{"compound": "Al2GaAs3", "space_group": "#44", "system": "-3.6% [100] uniaxial strain, lateral dimensions fixed", "method": "optB88-vdW", "calculated smallest direct gap [eV]": 1.421}
{"compound": "defect chalcopyrite cadmium gallium selenide", "system": "(110) biaxial strain, ε = +2%", "experiment": "unstrained CdGa2Se4 (I-4): volume = 25.28 Å³/atom (diffraction)", "method": "SevenNet-l3i5+D3(BJ) (machine-learned potential)", "volume [Å³ per atom]": 26.2}
{"compound": "ordered Sn0.25Si0.75", "space_group": "#160", "system": "uniaxial strain ∥ [0001]: -3%", "method": "PBEsol0", "remark": "doubtful: it includes the strain energy of another functional's geometry", "energy relative to the unstrained cell [meV/atom]": 10.04}
{"compound": "WTe2 (tungsten telluride)", "system": "sheet", "method": "DFT (PBEsol)", "ionization potential [eV]": 4.76}
{"compound": "NiCo", "space_group": "#221", "method": "revTPSS", "remark": "doubtful: it includes the strain energy of another functional's geometry", "energy relative to the P4/nmm structure [meV/atom]": 157.7}
{"compound": "Sn2Rb2O3", "space_group": "#166", "system": "with the lattice vectors of K2Sn2O3", "method": "DFT (PBE)", "calculated smallest direct gap [eV]": 0.947}
{"compound": "Na2TaBiO6", "space_group": "P4/mmm", "method": "DFT (PBEsol)", "volume [Å³ per atom]": 13.6}
{"compound": "wurtzite mercuric telluride", "space_group": "#186", "system": "(11-20) biaxial strain, ε = +1.5%", "method": "PET-MAD-S 1.6+D3(BJ) (machine-learned potential)", "lowest optical phonon at the zone centre (negative if imaginary) [cm⁻¹]": 18.83}
{"compound": "Ni9PtFeMn", "space_group": "#38", "system": "uniaxial strain ∥ [100]: +1.5%", "method": "DFT (PBEsol)", "remark": "doubtful", "mean transverse strain [%]": -0.555}
{"compound": "TlCsI3", "space_group": "#221", "method": "DFT (PBE)", "bulk modulus [GPa]": 13}
{"compound": "Ge3Sn3N8", "space_group": "P-6", "method": "PET-OMat-S (machine-learned potential)", "volume [Å³ per atom]": 14.7}
{"compound": "W2LiNaO4", "space_group": "#12", "system": "uniaxial strain ∥ [010]: +1.5%", "method": "DFT (PBEsol)", "lattice constant a [Å]": 11.20, "lattice constant b [Å]": 2.861, "lattice constant c [Å]": 5.055, "density [g/cm³]": 9.547, "mean distance to the nearest neighbour [Å]": 2.108, "shortest distance from W to its first shell of neighbours [Å]": 2.090}
{"compound": "Zr4SSe7", "system": "sheet", "method": "DFT (PBE)", "ionization potential [eV]": 5.68}
{"compound": "Sn2CdMgO6", "space_group": "#146", "method": "SevenNet-l3i5+D3(BJ) (machine-learned potential)", "shear modulus (Hill average) [GPa]": 58.21, "Young's modulus (Hill average) [GPa]": 153.3, "elastic constant C11 [GPa]": 262.1, "elastic constant C12 [GPa]": 128.9, "elastic constant C13 [GPa]": 82.23, "elastic constant C33 [GPa]": 181.5}
{"compound": "ZnSr2N2", "space_group": "#139", "system": "(001) biaxial strain, ε = +2%", "method": "GW (G₀W₀@PBE)", "calculated smallest direct gap [eV]": 1.750}
{"compound": "GaInCu2O4", "space_group": "#10", "method": "revPBE+D3(BJ)", "remark": "doubtful: the gap is so narrow that the bands may be inverted", "mean electron mass [electron masses]": 0.47}